Simulation summary

Crystal & Space group & Theory & Result & observed \\
\hline
V$_2$MoB$_2$ & No. 127 & r2SCAN & ρλ along the worst axis 17.2 ×10⁻¹⁶ Ω m² & - \\
La$_3$Pd$_2$Zn$_2$Si$_4$ & No. 71 & r2SCAN & dip position in the reflection spectrum 390 nm; minimum reflectance of the dip 36 % & - \\
Ca$_5$Ag$_2$Bi & No. 140 & r2SCAN & number of 4d electrons per silver atom in filled states 9.9; silver 4d band centre (filled states only, Fermi level at zero) -5.19 eV; number of 6s electrons per bismuth atom in filled states 1.9; bismuth 6s band centre (filled states only, Fermi level at zero) -11.13 eV; number of 6p electrons per bismuth atom in filled states 4.9; bismuth 6p band centre (filled states only, Fermi level at zero) -2.65 eV & - \\
paraelectric hexagonal yttrium manganite & - & r2SCAN+U & elastic constant C$_{11}$ 249 GPa; elastic constant C$_{12}$ 121 GPa; elastic constant C$_{13}$ 133 GPa; elastic constant C$_{33}$ 270 GPa; elastic constant C$_{44}$ 106 GPa & - \\
Sr$_2$FeZrO$_6$ & No. 225 & r2SCAN & mean Fe spin moment together with the spin it induces in its surroundings 3.97 μB & - \\
lanthanum nitride & No. 59 & r2SCAN & volume 18.7 Å^3/atom & LaN (Fm-3m): volume 18.30 Å³/atom (diffraction) \\
Ta$_3$Nb$_4$Mo$_4$ & No. 12 & r2SCAN & ε′(633 nm) -5.3; imaginary part of the dielectric constant at a wavelength of 633 nm 26 & - \\
La3Bi & Pm-3m & r2SCAN+rVV10 & mean net atomic charge of La from Bader analysis 0.56 e; mean net atomic charge of Bi from Bader analysis -1.68 e & - \\
LiSrPaSe$_4$ & No. 74 & r2SCAN+rVV10 & mean net atomic charge of Li from Bader analysis 0.90 e; mean net atomic charge of Sr from Bader analysis 1.52 e; mean net atomic charge of Pa from Bader analysis 2.17 e; mean net atomic charge of Se from Bader analysis -1.15 e & - \\
CaYAl$_4$ & No. 216 & r2SCAN & R at λ = 450 nm 59 %; R at λ = 550 nm 61 %; R at λ = 633 nm 56 %; R at λ = 650 nm 55 % & - \\
Eu3As2S8 & R-3c & r2SCAN+U & mean Eu spin moment together with the spin it induces in its surroundings 6.98 μB & - \\
Ag2TeS3 & Cc & r2SCAN & compression modulus 30 GPa & - \\